Simulation summary

Task: estimate the DFT-PBEsol result for Ta$_2$O$_5$ (tantalum pentoxide) [Pmmn, #59].
Answer: formation energy -2.90 eV/atom
Measurements on Ta2O5 (phase not stated) find a formation enthalpy of -3.1 eV/atom (298 K).

Task: estimate the DFT-PBEsol result for MoNiSi [F$\bar{4}$3m, #216].
Answer: formation energy -0.01 eV/atom

Task: estimate the DFT-PBE result for CdO$_2$Sn [P4mm, #99] (remark: doubtful: it includes the strain energy of another functional's geometry).
Answer: formation energy -0.97 eV/atom

Q: What does PET-MAD-S 1.6 (machine-learned potential) give for K$_2$AgF$_4$ (potassium tetrafluoroargentate(II)) [I4/mmm, #139]?
A: The formation energy is -2.30 eV/atom.

Q: What does PET-MAD-S 1.6 (machine-learned potential) give for PdPtSbCd [P3m1]?
A: The formation energy is -0.39 eV/atom.

Task: estimate the DFT-PBE result for GeSn4SeTe4 [I4mm].
Answer: formation energy -0.26 eV/atom

Q: What does DFT (LDA) give for CdGa$_4$O$_8$Zn [F$\bar{4}$3m, #216] (remark: doubtful: it includes the strain energy of another functional's geometry)?
A: The formation energy is -2.02 eV/atom.

Task: estimate the PET-OMat-S (machine-learned potential) result for Mo2HfCN2 [I4/mmm].
Answer: formation energy -0.49 eV/atom

Task: estimate the PBE+U result for Mn7NiCr4O16 [C222].
Answer: formation energy -2.10 eV/atom

Q: What does MACE-MPA-0 (machine-learned potential) give for SnPbGeSiO8 [P2]?
A: The formation energy is -1.71 eV/atom.

Q: What does DFT-PBEsol give for SnGe3Se2Te2 [C2/m]?
A: The formation energy is -0.19 eV/atom.

Task: estimate the WC result for L12 Ni3Pt [Pm-3m] (remark: doubtful: it includes the strain energy of another functional's geometry).
Answer: formation energy -0.05 eV/atom

Q: What does PET-MAD-S 1.6 (machine-learned potential) give for δ′-dititanium nitride [I4$_1$/amd, #141]?
A: The formation energy is -1.48 eV/atom.
Measurements on Ti2N (P42/mnm) find a formation enthalpy of -397.4 kJ/mol (handbook value quoted as experimental).

Task: estimate the DFT (r2SCAN) result for HgPtSi [F$\bar{4}$3m, #216].
Answer: formation energy 0.06 eV/atom

Q: What does DFT-PBEsol give for LiMgPdAu [F-43m]?
A: The formation energy is -0.50 eV/atom.

Task: estimate the DFT-PBEsol result for Ca$_2$In$_2$O$_5$ [Ima2, #46].
Answer: formation energy -2.19 eV/atom